## Eu2Cu2SiGe in P-6m2
WC results
density of states within about 0.2 eV of the Fermi level: 2.095 states/eV per atom
spin polarisation near the Fermi level: 71.50 %
largest spin moment on one atom: 6.540 μB

## HfW3 in P4/mmm
PBEsol results
density of states within about 0.2 eV of the Fermi level: 0.787 states/eV per atom
mean Fermi velocity: 5.940 10⁵ m/s
shear modulus (Hill average): 79.80 GPa
Young's modulus (Hill average): 216.6 GPa
elastic constant C11: 350.9 GPa
elastic constant C12: 202.5 GPa

## L10 FePt in P4/mmm
r2SCAN+rVV10 results
density of states within about 0.2 eV of the Fermi level: 0.613 states/eV per atom
mean Fermi velocity: 5.361 10⁵ m/s
spin polarisation near the Fermi level: -54.88 %
largest spin moment on one atom: 3.232 μB
expt.: ordered moment 2.8 μB (for Fe, by neutron diffraction, on a bulk sample)

## C2CuN2Te2 in P-1
PBEsol results
density of states within about 0.2 eV of the Fermi level: 0.117 states/eV per atom

## La6MnN2Zn in I4/mmm
HSE06 results
density of states within about 0.2 eV of the Fermi level: 0.554 states/eV per atom
spin polarisation near the Fermi level: -35.10 %
largest spin moment on one atom: 4.831 μB

## NSnYZn2 in P4/mmm, using the Mg2YSnN cell parameters
LDA results
density of states within about 0.2 eV of the Fermi level: 0.181 states/eV per atom

## PtS2SnTe2 in P3m1, biaxially strained by -1% in the (0001) plane
rVV10 results
remark: doubtful: it relaxed to a cell whose proportions differ from the given one's by over 8%
density of states within about 0.2 eV of the Fermi level: 0.408 states/eV per atom
energy relative to the unstrained cell: 1.227 meV/atom
mean in-plane stress, positive in tension: -0.772 GPa

## Mo2NbTa in P4/mmm
r2SCAN results
density of states within about 0.2 eV of the Fermi level: 0.625 states/eV per atom
mean Fermi velocity: 6.949 10⁵ m/s
Drude plasma energy (mean over directions): 7.955 eV
Drude plasma energy (in the basal plane): 7.986 eV
Drude plasma energy (along c): 7.893 eV
resistivity times mean free path, ρλ (mean over directions): 6.864 10⁻¹⁶ Ω m²

## AsNiSc2 in Amm2, biaxially strained by -1% in the (001) plane
r2SCAN results
density of states within about 0.2 eV of the Fermi level: 0.519 states/eV per atom
mean Fermi velocity: 3.104 10⁵ m/s
energy relative to the unstrained cell: 2.376 meV/atom
mean in-plane stress, positive in tension: -2.185 GPa

## NiSc3Zn2 in P4/mmm
LDA results
density of states within about 0.2 eV of the Fermi level: 0.781 states/eV per atom

## C3Ta3Ti2W in P3m1
rev-vdW-DF2 results
density of states within about 0.2 eV of the Fermi level: 0.644 states/eV per atom

## Pt in R-3m
PBEsol results
density of states within about 0.2 eV of the Fermi level: 1.841 states/eV per atom
mean Fermi velocity: 3.483 10⁵ m/s

## AsMg2Ni4P3 in Amm2
v2-sregTM results
density of states within about 0.2 eV of the Fermi level: 0.436 states/eV per atom

## Co4N in Pm-3m, (111) biaxial strain, ε∥ = +3%, ε⊥ = 0
AM05 results
density of states within about 0.2 eV of the Fermi level: 1.398 states/eV per atom
spin polarisation near the Fermi level: -81.01 %
largest spin moment on one atom: 1.924 μB
energy relative to the unstrained cell: 28.35 meV/atom
mean in-plane stress, positive in tension: 14.41 GPa
expt.: Co4N (Pm-3m): ordered moment 1.43 μB (film, for Co, 300 K, XMCD)

## AgNi3Ru2 in P4/mmm
HSE06 results
density of states within about 0.2 eV of the Fermi level: 0.758 states/eV per atom

## Ga2PtSr in R-3m
r2SCAN results
density of states within about 0.2 eV of the Fermi level: 0.744 states/eV per atom
mean Fermi velocity: 4.442 10⁵ m/s
Drude plasma energy (mean over directions): 5.065 eV
Drude plasma energy (in the basal plane): 5.901 eV
Drude plasma energy (along c): 2.707 eV
resistivity times mean free path, ρλ (mean over directions): 11.70 10⁻¹⁶ Ω m²